[PET-MAD-S 1.6 (machine-learned potential)] Ca₆STeSe₄ (C2/m) (remark: without LO-TO splitting): maximum zone-center phonon frequency (no LO-TO splitting) = 256 cm-1
[TASK] Al₂LaInSi (I4mm): density of states within about 0.2 eV of the Fermi energy = 0.321 states/eV per atom
[r2SCAN+rVV10] VNi₆Cd (P4/mmm): cell volume per atom = 11.5 A^3/atom
[rSCAN] NiCu₃ (Cmmm): E_form = 0.02 eV atom⁻¹
[HISS] YAg2Si2 (I4/mmm): cell volume per atom = 18.3 A^3/atom
[AM05] TiPtCuAl (F-43m), on the lattice of TiNiCuAl: density of states within about 0.2 eV of the Fermi energy = 0.323 states/eV per atom, mean Fermi speed = 2.408 10⁵ m/s
[DFT-r2SCAN] LiCd₂GaTe₄ (I-42m), at 3 GPa: total (electronic + ionic) dielectric constant = 9.5
[PET-MAD-S 1.6 (machine-learned potential)] NbVC (I-42d): E_form = -0.51 eV atom⁻¹
[DFT-HSE06] Na₂LaAgI₆ (P-3m1): computed lowest direct bandgap = 3.805 eV, C11 = 8.13 GPa, C12 = 5.43 GPa, C13 = 1.16 GPa, C33 = 11.39 GPa, C44 = -0.41 GPa
[DFT-r2SCAN] Hf₃ZrIn₂C₂ (P3m1): cell volume per atom = 17.8 A^3/atom
[DFT-HSE06] SrCO₃ (C2/m): computed lowest direct bandgap = 6.216 eV, ΔE relative to R3m = 1.31 meV/atom
[DFT-r2SCAN] LaC (I-43m): E_form = 0.50 eV atom⁻¹
[DFT-HSE06] RbKNaP (F-43m): computed lowest direct bandgap = 1.543 eV, harmonic mean of the directional hole effective masses = 0.470 m₀
[DFT-r2SCAN] RbAlBr₅Cl (P1) (remark: doubtful): conduction-band effective mass = 1.69 m₀
[LDA+SOC] Zr3C2Si (P63/mmc): density of states within about 0.4 eV of the Fermi energy = 0.286 states/eV per atom
[rSCAN] BaSrIn₂ (P4/mmm) (remark: doubtful: it includes the strain energy of another functional's geometry): E_form = -0.53 eV atom⁻¹
[r2SCAN+D3(BJ)-ATM] Sr₂ScNbO₆ (Fm-3m): total (electronic + ionic) dielectric constant = 106.2
[GW (G₀W₀@PBEsol)] ScBiO₄ (C2/c): computed Eg = 2.20 eV
[TPSS] Au₃Cu (P4/mmm): computed Eg = 0.00 eV; vs lab value: Au3Cu (ordered L1_2, Pm-3m): band gap 0 eV (metallic, no gap)
[r2SCAN+rVV10] PbBi2S4 (R-3m): lattice parameter a = 4.061 angstrom, unit-cell edge length c = 38.43 angstrom, ρ_calc = 6.838 g/cm^3, mean nearest-neighbor separation = 2.821 angstrom; vs lab value: PbBi2S4 (galenobismutite, Pnma): density 7.04 g/cm³
[PET-OMat-S (machine-learned potential)] In₂AlAs₂Sb (Cm) (remark: without LO-TO splitting): maximum zone-center phonon frequency (no LO-TO splitting) = 324 cm-1
[DFT-PBEsol] LiVO3 (Cm): harmonic mean of the directional hole effective masses = 2.887 m₀, Voigt–Reuss–Hill shear modulus = 11.70 GPa, polycrystalline Young's modulus (Hill) = 32.35 GPa, ν (Hill average) = 0.383, isotropic aggregate VP = 5.171 km/s
[DFT (LDA)] LaAlTe2 (Pm), -3.6% uniaxial strain along [001], other dimensions held: lowest zone-center optical phonon frequency (negative if imaginary) = 79.37 cm-1
[r2SCAN0] Al₃P₂Sb (P-4m2): computed lowest direct bandgap = 2.091 eV
[DFT-HSE06] Ag₂CuRu (P4mm): density of states within about 0.2 eV of the Fermi energy = 0.581 states/eV per atom, mean Fermi speed = 5.051 10⁵ m/s, Voigt–Reuss–Hill shear modulus = 39.73 GPa, polycrystalline Young's modulus (Hill) = 108.9 GPa, ν (Hill average) = 0.371, isotropic aggregate VP = 4.288 km/s
[DFT-PBEsol] PbSi₇C₂Ge₆ (Imm2), +1.6% uniaxial strain along [001]: cell volume per atom = 18.6 A^3/atom
[DFT-HSE06] ZnCdTi₄O₁₀ (Amm2): ρ_calc = 3.951 g/cm^3, mean nearest-neighbor separation = 1.825 angstrom, lattice parameter a = 11.64 angstrom, lattice constant b = 3.671 angstrom, unit-cell edge length c = 10.41 angstrom, mean Zn–neighbor distance (4 nearest neighbors) = 2.059 angstrom
[HISS] TiNbFe (Imma) (remark: without LO-TO splitting): maximum zone-center phonon frequency (no LO-TO splitting) = 367 cm-1
[r2SCAN+D3(BJ)] Ba₄O₃ (P-43m), +2.4% biaxial strain in the (111) plane: strain energy per atom = 5.585 meV/atom, mean in-plane normal stress in the tension-positive convention = 1.161 GPa
[PBEsol+SOC] FeC₂N₂S₂ (C2/m) (remark: not the ground state): density of states within about 0.4 eV of the Fermi energy = 0.445 states/eV per atom, largest on-site spin moment = 3.401 Bohr magnetons, maximum absolute local orbital moment = 0.077 Bohr magnetons; vs lab value: ordered moment 4.95 μB (for Fe, 10 K, neutron powder diffraction)
[DFT-HSE06] YSc₂ (R-3m): E_form = 0.06 eV atom⁻¹
[CHGNet 0.3.0 (machine-learned potential)] CdSnS₂ (C2/m), +2.4% biaxial strain in the (001) plane: cell volume per atom = 23.0 A^3/atom